First-principles data

At the vdW-DF-cx level, CdHg2S4Zn (space group R3m) shows a theoretical E_g^dir of 0.189 eV.
At the HSE06 hybrid DFT level, Ba2SrNa (space group F-43m) shows a formation enthalpy of 0.08 eV atom⁻¹.
According to DFT (PBEsol), Mn2CoIn (space group F-43m) (-1.5% biaxial strain in the (111) plane, other dimensions held) (remark: not the ground state) has a net magnetic moment μ of 1.85 Bohr magnetons per atom. As measured, unstrained Mn2CoIn (F-43m) has a saturation moment per atom of 0.475 μB (polycrystal, 5 K, SQUID).
At the SevenNet-0 (machine-learned potential) level, In3SbTe2 (space group Immm) (at 0.5 GPa) shows a softest optical mode frequency at q = 0 (negative if unstable) of 13.56 cm⁻¹.
According to HSE06 hybrid DFT, Cd2MgPbSe6Zn2 (space group Cm) has an atomic volume of 27.1 A^3/atom.
According to DFT-LDA, ClO2Rb (space group Cmcm) (-0.5% biaxial strain parallel to (001)) has an atomic volume of 18.1 A^3/atom.
At the optB88-vdW level, TiWGe (space group I4mm) (remark: without LO-TO splitting) shows a highest phonon wavenumber at q = 0 (without LO–TO splitting) of 282 cm⁻¹.
At the DFT (PBEsol) level, Cu2GaMg (space group P4/mmm) ([100], [001] shear strain component = +3.6%) (remark: without LO-TO splitting) shows a highest phonon wavenumber at q = 0 (without LO–TO splitting) of 312 cm⁻¹.